## GeHgSe2 (100) surface (space group Pmn21), 9.8 Å film
HSE06 results
ionization potential (IP): 5.73 eV

## CaO (110) surface, 3.4 Å film
PBE0@PBE results
ionization potential (IP): 5.44 eV

## GaSb (110) surface, 11.0 Å film
r2SCAN results
ionization potential (IP): 4.70 eV
measured: ionisation energy = 4.76 eV (single crystal, (110) face, photoelectric threshold)

## Al2H2O3S, neutral O monovacancy (site 3 of 3) in a sheet, 32-atom cell
vdW-DF-C09 results
remark: doubtful
ionization potential (IP): 3.07 eV

## hexagonal GeO2 (0001) surface, 11.6 Å film
LDA results
ionization potential (IP): 8.62 eV

## N2SiZn (11-20) surface (space group R-3m), 8.5 Å film
PBE results
ionization potential (IP): 5.25 eV

## 2H-S2Sn (space group P-3m1), nanosheet, 2 layers
optB88-vdW results
ionization potential (IP): 7.15 eV
measured: S2Sn (P-3m1): ionisation energy = 6.44 eV (single crystal, 300 K, slight surface contamination, possible band bending, XPS)

## 2H-WS2 (space group P63/mmc), sheet, 1 layer
PBE0@PBE results
ionization potential (IP): 6.28 eV
measured: WS2 (R3m): ionisation energy = 5.74 eV (film, 1 layer)

## As (space group Cmce), sheet, 3 layers
optB88-vdW results
ionization potential (IP): 4.68 eV

## CdMg2O3 (10-10) surface (space group P-3m1), 5.4 Å film
PBEsol results
ionization potential (IP): 2.52 eV

## BiSbSe3 (space group R3m), nanosheet, 2 layers
r²SCAN+D4 results
remark: doubtful
ionization potential (IP): 5.47 eV

## AsIn2P (11-20) surface (space group R3m), 8.6 Å film
HSE06 results
ionization potential (IP): 5.45 eV

## AlB2InSb4 (010) surface (space group Cm), 8.1 Å film
PBE+D3(BJ) results
ionization potential (IP): 4.65 eV

## Ga4P2AsSb (space group Cm), (010) surface, 8.0 Å film
HSE06@PBE results
ionization potential (IP): 5.36 eV

## MgSb2Si (010) surface (space group Pna21), 9.0 Å film
PBE results
ionization potential (IP): 4.91 eV

## Ga3In3S2Se4 (space group Cm), nanosheet, 2 layers
HSE06@PBE results
remark: doubtful
ionization potential (IP): 5.86 eV

## Al2GaP3 (010) surface (space group Imm2), 5.8 Å film
PBEsol results
ionization potential (IP): 5.53 eV

## Hg2SeTe (11-20) surface (space group P3m1), 9.1 Å film
HSEsol results
ionization potential (IP): 5.86 eV

## Ge2SiSn (110) surface (space group I-42d), 4.2 Å film, hydrogen-capped
HSE06@PBE results
ionization potential (IP): 5.35 eV

## O4TaY (010) surface (space group P21/c), 7.4 Å film
revTPSS results
ionization potential (IP): 7.43 eV

## AlGa2P3 (11-20) surface (space group P3m1), 5.8 Å film
PBE results
ionization potential (IP): 5.53 eV

## MgO (space group Fm-3m), (001) surface, 12.5 Å film
HSE06@PBE results
ionization potential (IP): 6.48 eV
measured: MgO (Fm-3m): ionisation energy = 6.7 eV (MIES)

## BiISe (010) surface (space group Pnma), 8.4 Å film
LDA results
ionization potential (IP): 6.05 eV
measured: BiISe (Pnma): ionisation energy = 6.3 eV (approximate; BiOI contamination observed on sample surface)

## GaInSSe (space group R3m), nanosheet, 3 layers
PBE+D3(BJ) results
remark: doubtful
ionization potential (IP): 5.69 eV